Calculated properties

SbBAs2 (P-3m1, #164) / SCAN / calculated band gap 0.00 eV
NaCl-type CdSe / SCAN / average volume per atom 23.0 Å3/atom; vs experiment: CdSe (P63mc): volume 28.05 Å³/atom (diffraction)